We ran HSE12s on Co3Ni5 (space group P4/mmm) and found that its near-Fermi-level density of states (DOS, window half-width ≈ 0.2 eV) is 0.355 states/eV per atom, its spin polarisation near the Fermi level is -36.45 % and its maximum local spin moment is 2.282 μ_B.
We ran r²SCAN+rVV10 on Co5WSi4 (space group P4/mmm) and found that its near-Fermi-level density of states (DOS, window half-width ≈ 0.2 eV) is 0.277 states/eV per atom, its spin polarisation near the Fermi level is 50.71 % and its maximum local spin moment is 0.917 μ_B.
We ran SCAN on RbMnSe2 (space group I-4m2) and found that its near-Fermi-level density of states (DOS, window half-width ≈ 0.2 eV) is 0.435 states/eV per atom, its Fermi-surface average of v_F is 3.437 10⁵ m/s, its spin polarisation near the Fermi level is 100 % and its maximum local spin moment is 3.948 μ_B.
When TaIr3Al2 (space group P4/mmm) is calculated with TPSS, the near-Fermi-level density of states (DOS, window half-width ≈ 0.2 eV) is 0.266 states/eV per atom.
We ran LAK on Zr2W3Cr (space group R-3m) and found that its near-Fermi-level density of states (DOS, window half-width ≈ 0.2 eV) is 0.433 states/eV per atom.
In experiments on unstrained VPt3 (phase not stated), the ordered moment is 1 μB (for V, 1.7 K, atomically ordered). We ran DFT (r2SCAN) on VPt3 (space group Pm-3m) (+1% biaxial strain in the (001) plane) and found that its near-Fermi-level density of states (DOS, window half-width ≈ 0.2 eV) is 0.916 states/eV per atom, its spin polarisation near the Fermi level is 57.67 %, its maximum local spin moment is 1.630 μ_B, its strain energy is 2.874 meV/atom and its average in-plane stress (σ_xx + σ_yy)/2 (tensile > 0) is 3.239 GPa.
We ran DFT-LDA on In3BP3As (space group P3m1) and found that its near-Fermi-level density of states (DOS, window half-width ≈ 0.2 eV) is 0.067 states/eV per atom.
When SnGe (space group F-43m) is calculated with WC, the near-Fermi-level density of states (DOS, window half-width ≈ 0.2 eV) is 0.053 states/eV per atom.
When BaSrScTiO6 (space group F-43m) is calculated with PBEsol+U, the near-Fermi-level density of states (DOS, window half-width ≈ 0.2 eV) is 0.606 states/eV per atom.
When Ti2I5Br (space group Amm2) is calculated with DFT-LDA, the near-Fermi-level density of states (DOS, window half-width ≈ 0.2 eV) is 0.873 states/eV per atom.
When V2B (space group I4/mcm) (at 20 GPa) is calculated with OFR2, the near-Fermi-level density of states (DOS, window half-width ≈ 0.2 eV) is 0.550 states/eV per atom.
We ran DFT-LDA on η2-AlCu (space group C2/m) (+0.75% biaxial strain in the (001) plane) and found that its near-Fermi-level density of states (DOS, window half-width ≈ 0.2 eV) is 0.211 states/eV per atom.
We ran HSEsol on HfTa2Zn3 (space group P4/mmm) and found that its near-Fermi-level density of states (DOS, window half-width ≈ 0.2 eV) is 0.373 states/eV per atom.
When Hf5Al2N3 (space group R-3m) (+1% uniaxial strain along [11-20], other dimensions held) is calculated with DFT (r2SCAN), the near-Fermi-level density of states (DOS, window half-width ≈ 0.2 eV) is 0.317 states/eV per atom, the strain energy is 1.613 meV/atom and the σ (uniaxial, tension positive) is 3.476 GPa.
When V4SnC2Se (space group P-6m2) is calculated with LAK, the near-Fermi-level density of states (DOS, window half-width ≈ 0.2 eV) is 0.652 states/eV per atom.
We ran hybrid DFT (HSE06) on NiAs-type AlP (space group P63/mmc) (-2.25% biaxial strain in the (11-20) plane, other dimensions held) and found that its near-Fermi-level density of states (DOS, window half-width ≈ 0.2 eV) is 0.073 states/eV per atom, its strain energy is 14.79 meV/atom and its average in-plane stress (σ_xx + σ_yy)/2 (tensile > 0) is -6.988 GPa.
We ran DFT (PBEsol) on Mg4GaPb5 (space group P4/mmm) (on the lattice of Mg4GaSn5) and found that its near-Fermi-level density of states (DOS, window half-width ≈ 0.2 eV) is 0.391 states/eV per atom.
When ScTa5 (space group C2/m) is calculated with DFT (r2SCAN), the near-Fermi-level density of states (DOS, window half-width ≈ 0.2 eV) is 1.269 states/eV per atom, the Voigt–Reuss–Hill shear modulus is 57.44 GPa, the E_Hill is 153.4 GPa, the VRH Poisson's ratio is 0.335, the polycrystalline longitudinal sound velocity is 4.077 km s⁻¹ and the v_t (polycrystal) is 2.030 km s⁻¹.
When Ti4CoCu3 (space group I4mm) (+0.8% biaxial strain in the (001) plane) is calculated with DFT (PBEsol), the near-Fermi-level density of states (DOS, window half-width ≈ 0.2 eV) is 0.876 states/eV per atom, the strain energy is 0.891 meV/atom and the average in-plane stress (σ_xx + σ_yy)/2 (tensile > 0) is 1.252 GPa.
We ran DFT (PBEsol) on Ti3Ni2In3 (space group P-62m) (on the lattice of Ti3Rh2In3) and found that its near-Fermi-level density of states (DOS, window half-width ≈ 0.2 eV) is 0.896 states/eV per atom, its spin polarisation near the Fermi level is 13.66 % and its maximum local spin moment is 0.224 μ_B.
Experiment gives UAu2 (P6/mmm) an ordered moment of 1 μB (for U, 2 K, magnetometry and neutron diffraction). We ran DFT (PBEsol) on UAu2 (space group P6/mmm) (remark: not the ground state) and found that its near-Fermi-level density of states (DOS, window half-width ≈ 0.2 eV) is 1.695 states/eV per atom, its Fermi-surface average of v_F is 1.828 10⁵ m/s, its spin polarisation near the Fermi level is 71.46 % and its maximum local spin moment is 1.871 μ_B.
When BaPtN (space group P42/mmc) is calculated with DFT (r2SCAN), the near-Fermi-level density of states (DOS, window half-width ≈ 0.2 eV) is 0.283 states/eV per atom, the Voigt–Reuss–Hill shear modulus is 43.79 GPa, the E_Hill is 114.8 GPa, the elastic stiffness constant C11 is 250.2 GPa, the elastic stiffness constant C12 is 57.17 GPa and the elastic stiffness constant C13 is 53.73 GPa.
When MoPtCo6 (space group P4/mmm) is calculated with OFR2, the near-Fermi-level density of states (DOS, window half-width ≈ 0.2 eV) is 0.988 states/eV per atom, the spin polarisation near the Fermi level is -49.94 % and the maximum local spin moment is 1.591 μ_B.
We ran SCAN on hexagonal dicobalt germanide (space group P63/mmc) and found that its near-Fermi-level density of states (DOS, window half-width ≈ 0.2 eV) is 0.861 states/eV per atom.
We ran PBEsol+SOC on Co2PdGeSi2 (space group P4/mmm) (at 6 GPa) (remark: doubtful: the result may owe much to the strain of another method's geometry) and found that its near-Fermi-level density of states (DOS, window half-width ≈ 0.2 eV) is 0.621 states/eV per atom.
We ran v2-sregTM on YNi2B2 (space group Fddd) and found that its near-Fermi-level density of states (DOS, window half-width ≈ 0.2 eV) is 0.546 states/eV per atom.
When TaAu5 (space group P4/mmm) (-0.75% uniaxial strain along [100]) is calculated with LAK, the near-Fermi-level density of states (DOS, window half-width ≈ 0.2 eV) is 0.412 states/eV per atom.
When SrCaPd2Al4Si2 (space group C2) (-2.4% biaxial strain in the (100) plane) is calculated with HSE03+SOC, the near-Fermi-level density of states (DOS, window half-width ≈ 0.2 eV) is 0.235 states/eV per atom.
When VSiGe (space group P3112) is calculated with DFT (PBEsol), the near-Fermi-level density of states (DOS, window half-width ≈ 0.2 eV) is 0.608 states/eV per atom.
When Ti3Mo4 (space group I4/mmm) (at 2.5 GPa) is calculated with DFT (r2SCAN), the near-Fermi-level density of states (DOS, window half-width ≈ 0.2 eV) is 0.989 states/eV per atom.
We ran DFT-LDA on Mn6BGe2 (space group P-62m) (+1.5% uniaxial strain along [11-20]) and found that its near-Fermi-level density of states (DOS, window half-width ≈ 0.2 eV) is 1.219 states/eV per atom, its spin polarisation near the Fermi level is -3.35 % and its maximum local spin moment is 2.612 μ_B.
We ran DFT-LDA on Hf2SnS5Te (space group P3m1) (+4.5% biaxial strain in the (0001) plane, other dimensions held) and found that its near-Fermi-level density of states (DOS, window half-width ≈ 0.2 eV) is 0.096 states/eV per atom.